Computed values

compound; space group; system; functional; remark; result; measured
B₁₃Si₂; R3̄m, No. 166; -; RPBE; -; formation energy from the elements 0.25 eV/atom; -
VS₂; -; atomically thin sheet, +3% uniaxial strain in its plane, at right angles to a shortest lattice vector, other dimensions held; revPBE; -; "mean density of states in a window of roughly ±0.2 eV centred on E_F 0.874 states/eV per atom; uniaxial stress (tension positive) 2.380 N/m"; -
Cs₂GeCl₃I₃; R3m, No. 160; +1.5% uniaxial strain along [0001]; PET-OMAD-S (machine-learned potential); -; atomic volume 36.8 A^3/atom; -
PbSi₂CGe₂; P3m1, No. 156; -; PBE; -; "mean density of states in a window of roughly ±0.2 eV centred on E_F 0.051 states/eV per atom; G_Hill 51.04 GPa; E_VRH 123.5 GPa; C11 149.6 GPa; C12 38.57 GPa; C13 24.84 GPa"; -
Zr₂NbHfS₈; C222, No. 21; -; PBEsol; doubtful; mean density of states in a window of roughly ±0.4 eV centred on E_F 0.322 states/eV per atom; -
CaMnTe2; C2/m; -2.25% uniaxial strain along [010]; r²SCAN; -; computed band gap 1.12 eV; -
NiPdSi₂; Pmm2, No. 25; -; TPSS; -; mean density of states in a window of roughly ±0.4 eV centred on E_F 0.286 states/eV per atom; -
LaPbAgTeO₆; F4̄3m, No. 216; -; PBE; -; atomic volume 14.7 A^3/atom; -
wurtzite GaP; -; +4.5% biaxial strain in the (11-20) plane; GW (G0W0 from PBE); -; computed lowest direct bandgap 1.596 eV; GaP (P63mc): band gap = 2.19 eV (nanostructure, film, 10 K, photoluminescence excitation)
Ga₄CaO₇; C2/c, No. 15; -; PBE; -; "unit-cell parameter a 13.27 Å; b-axis length 9.223 Å; unit cell dimension c 5.681 Å; D_calc 4.250 g/cm³; average nearest-neighbor distance ⟨d_NN⟩ 1.890 Å; lattice parameter β (conventional cell) 104.5 °"; -
Al₂NbTi₃C₂; P3̄m1, No. 164; P-3m1 order with 0% unlike pairs; PBE; doubtful: it includes the strain energy of another functional's geometry; energy relative to the ordered P3m1 structure 11.36 meV per atom; -
In₄TeSeS₂; P3m1, No. 156; -; LDA; -; computed lowest direct bandgap 0.207 eV; -
stibiocolumbite (SbNbO₄); -; -; PBEsol; -; computed lowest direct bandgap 2.716 eV; band gap = 3.12 eV (powder)
Fe3AlSi; Pm-3m; -; PBEsol; -; "D_calc 5.263 g/cm³; average nearest-neighbor distance ⟨d_NN⟩ 2.234 Å; unit-cell parameter a 4.126 Å; Si-site bond length averaged over the 6 nearest neighbours 2.063 Å"; -
HfNb2O6; P-3m1; -; MACE-MPA-0 (machine-learned potential); without LO-TO splitting; highest optical phonon frequency at Γ 536 1/cm; -
HfSi2GeO8; P-1; -; mBJ; -; conduction-band effective mass 0.49 m₀; -
Cs₂FCl; R3̄m, No. 166; -; SevenNet-0 (machine-learned potential); -; "G_Hill 6.89 GPa; E_VRH 18.18 GPa; C11 25.73 GPa; C12 14.20 GPa; C13 11.81 GPa; C33 24.30 GPa"; -
ZnMgSe₂; P6₃mc, No. 186; -; PBE; -; "unit-cell parameter a 4.148 Å; unit cell dimension c 13.56 Å; D_calc 4.071 g/cm³; average nearest-neighbor distance ⟨d_NN⟩ 2.512 Å"; -
CaBrCl; P2/m, No. 10; -1.2% biaxial strain in the (001) plane; MACE-MPA-0 (machine-learned potential); -; atomic volume 31.4 A^3/atom; -
PbTiCSn; Pmm2, No. 25; -; PBE+D3(BJ); -; mean density of states in a window of roughly ±0.2 eV centred on E_F 0.600 states/eV per atom; -
HfSi; Pnma; on the lattice of TiSi; PBE; -; mean density of states in a window of roughly ±0.2 eV centred on E_F 0.192 states/eV per atom; -
Mo; -; started as bcc; PBE; -; "mean density of states in a window of roughly ±0.2 eV centred on E_F 0.627 states/eV per atom; Fermi velocity averaged over the Fermi surface 7.723 10⁵ m/s"; -
MoNbTe₃; P2₁/m, No. 11; -; PBE; -; atomic volume 24.0 A^3/atom; -
Pd2Ni6GeSi3; Pm; -; PBEsol; doubtful: the average over energy may be far from the value at the Fermi level itself, and can even change the other way; mean density of states in a window of roughly ±0.4 eV centred on E_F 0.374 states/eV per atom; -
SnGeO₄; -; atomically thin sheet; PBEsol; -; VBM depth below vacuum 8.47 eV; -
Sb2Te3; -; sheet, +1% biaxial strain in its plane; HSE06@PBE; -; computed lowest direct bandgap 1.187 eV; -
SnGeSi₂O₈; C2, No. 5; -0.8% uniaxial strain along [100]; r2SCAN+rVV10; -; "harmonic mean of the directional hole effective masses 2.974 m₀; strain energy 0.170 meV per atom; σ_uniaxial (tensile > 0) -0.219 GPa"; -
NbFeBa₂O₆; P4/mmm, No. 123; +2.4% uniaxial strain along [001]; AM05+U; not the ground state; magnetic moment 0.50 μB per atom; -
Ti₃Hf₂N₅; Immm, No. 71; -1.6% biaxial strain in the (001) plane; r²SCAN; -; "mean density of states in a window of roughly ±0.2 eV centred on E_F 0.351 states/eV per atom; strain energy 9.792 meV per atom; mean in-plane stress σ_∥ (positive = tensile) -9.660 GPa"; -
BiMn₂Br; P3m1, No. 156; on the lattice of Mn2BiCl; PBE; -; magnetic moment 0.00 μB per atom; -
Zn₃STe₂; P3m1, No. 156; -; PBEsol; -; formation energy from the elements -0.47 eV/atom; -
Ge₂In₂STe₄; Cm, No. 8; at 4 GPa; PBEsol; -; atomic volume 25.0 A^3/atom; -